Simulation summary

| Formula | Space group | System | experimental value | Theory | Remark | Result |
|---|---|---|---|---|---|---|
| BaBiO3 | P-1 | Te substituting for Bi (site 2 of 2), 1 in 6 | - | vdW-DF2 | - | density of states within about 0.4 eV of the Fermi level 0.101 states/eV per atom |
| LiSrAs | Pnma, No. 62 | - | volume = 23.13 Å³/atom (295 K, diffraction) | r2SCAN | - | volume 23.3 Å³/atom |
| Mn3Ge | P63/mmc | (10-11) surface, 12.0 Å film | - | HISS | - | net moment 2.76 μB/atom |
| (001)-oriented VIr2Al8 surface | Immm, No. 71 | 16.6 Å slab | - | TM | - | work function 4.69 eV |
| Hf2Pt2S3Se5 | Cm, No. 8 | - | - | rVV10 | doubtful | mean electron mass 0.32 m_e |
| (001)-oriented HfMn4P2 surface | P4_2/mnm, No. 136 | 9.0 Å slab | - | PBEsol | - | work function 4.51 eV |
| (11-20)-oriented KBiSeTe surface | R3m, No. 160 | 10.9 Å slab | - | GAM | - | surface energy 0.27 J/m2 |
| Pt4In | C2/c, No. 15 | substitutional zinc on the indium site, 1 out of 6 | - | HSE06 | - | substitution energy 0.44 eV |
| Ba2SrB2O6 | R-3m, No. 166 | substitutional lead on the strontium site, 1 out of 4 | - | optB88-vdW | - | calculated widest gap near the Fermi level 3.597 eV; calculated gap between filled and empty levels 3.597 eV |
| InGaSe3 | P21/m | sheet, 1 layer | - | GAM | - | mean electron mass 0.23 m_e |
| TiSn3S2Se6 | P3m1, No. 156 | neutral titanium on the tin site (site 2 of 3), 36-atom supercell | - | r²SCAN+D3(BJ) | - | mean outward shift of the defect site's first shell of neighbours -0.098 Å; largest shift of a host atom 0.145 Å |
| LiZnPO4 (lithium zinc orthophosphate) | I-4, No. 82 | (100) facet, 11.8 Å slab | - | HSE06 | - | calculated smallest direct gap 5.827 eV |
| CdHg2Se2Te | Cm | - | - | HSE06 | - | calculated widest gap near the Fermi level 0.429 eV; calculated gap between filled and empty levels 0.429 eV |
| (11-20)-oriented HgIn4As4Se surface | R3m, No. 160 | 8.6 Å slab | - | TM | - | electron affinity 4.08 eV |
| NaMg2AlSeS3 | Cm, No. 8 | - | - | r2SCAN | - | volume 23.6 Å³/atom |
| Fe4PtPd | F-43m, No. 216 | substitutional gold on the iron site, 1 out of 16 | - | HSE12 | - | density of states within about 0.4 eV of the Fermi level 0.279 states/eV per atom; spin polarisation near the Fermi level -28.15 %; net spin moment of the cell 46.81 μB; largest spin moment on one atom 3.223 μB |
| K4AgAuP2 | C2/m | neutral K vacancy, 32-atom cell, from the pure elements | - | r²SCAN+D3(BJ) | doubtful: it includes the strain energy of another functional's geometry | defect formation energy 1.73 eV |
| Ni7Sn | Fm-3m, No. 225 | substitutional cobalt on the nickel site (next to 12 Ni), 1 out of 28 | - | LDA | doubtful: it includes the strain energy of another functional's geometry | substitution energy 0.00 eV |
| Ti3VO8 | Immm, No. 71 | neutral vacant titanium site (site 2 of 2), 36-atom supercell | - | PBEsol | - | density of states within about 0.4 eV of the Fermi level 0.270 states/eV per atom; net spin moment of the cell 0.000 μB; largest spin moment on one atom 0.000 μB |
| WAs2 (tungsten diarsenide) | Cmc2_1, No. 36 | (110) facet, 12.6 Å slab | - | r2SCAN | - | mean distance to the nearest neighbour 2.448 Å; distance between the film's outermost nuclei 11.49 Å; shortest distance between two atoms 2.368 Å |
| GaAl7P3As5 | Pm, No. 6 | neutral vacant aluminum site (site 7 of 7), 32-atom cell, chemical potentials of the pure elements | - | SG4 | - | defect formation energy 4.00 eV |
| TaMoTe4 | - | Sb substituting for Te (site 2 of 4) in a sheet, 1 in 24 | - | HSEsol | doubtful | work function 5.18 eV |
| (101)-oriented MoFe4 surface | I4/mmm, No. 139 | 8.4 Å slab | - | WC | - | net moment 1.95 μB/atom |
| (010)-oriented SrSnS2 surface | P2_1/m, No. 11 | 10.4 Å slab | - | HSE06 | - | electron affinity 3.03 eV |
| Sr2Pt3NiAl4 | P-4m2 | - | - | OFR2 | - | density of states within about 0.4 eV of the Fermi level 0.528 states/eV per atom |
| Rb2PdO2 | Cmc21 | (010) surface, 16.8 Å film | - | SevenNet-0 (machine-learned potential) | - | surface energy 0.35 J/m2 |
| Ba2Ag3ZnAl4 | P-4m2 | neutral Ba interstitial, 30-atom cell | - | r2SCAN | - | largest shift of a host atom 2.017 Å |
| (001)-oriented TiSbTe surface | Immm, No. 71 | 12.9 Å slab | - | r²SCAN+SOC | - | work function 4.83 eV |
| Fe7Co5Pd2 | P4/mmm, No. 123 | - | - | PBEsol | - | elastic constant C13 183.7 GPa; elastic constant C33 275.9 GPa; elastic constant C44 128.0 GPa; largest spin moment on one atom 2.874 μB; Poisson's ratio (Hill average) 0.313 |
| Zn4S3Te | Cm, No. 8 | substitutional arsenic on the sulfur site (site 5 of 6), 1 out of 12 | - | MACE-MPA-0+D3(BJ) (machine-learned potential) | - | substitution energy 1.85 eV |
| Pd4Au4Ag | - | (100)-oriented slab, about 8 Å thick, orientation given in the ordered crystal's axes, with nickel in place of the outermost gold | - | r2SCAN | - | net moment 0.36 μB/atom |
| HgZn3Se2Te2 | R3m | - | - | MACE-MPA-0 (machine-learned potential) | - | elastic constant C44 15.92 GPa; Poisson's ratio (Hill average) 0.319 |